Calculated properties

- tungsten molybdenum sulfide (W3MoS8) (space group P-6m2), (0001) plane strained biaxially by -1.5%: r2SCAN calculated smallest direct gap 1.857 eV; vs lab value: Mo0.25W0.75S2 (alloy, P63/mmc): optical gap = 1.9 eV (1 layer, reflectance contrast at room temperature)
- Na2HgO2 (space group I4/mmm), +2.4% biaxial strain in the (001) plane, other dimensions held: HSE06@PBE calculated smallest direct gap 3.340 eV
- HfSiC2 (space group P6_3mc), pressure: 7.5 GPa: HSE06@PBE calculated smallest direct gap 1.757 eV
- PbO (space group Pmn21): HSE06@PBE calculated smallest direct gap 2.673 eV; vs lab value: PbO (P4/nmm): smallest direct gap = 2.84 eV (300 K, optical absorption)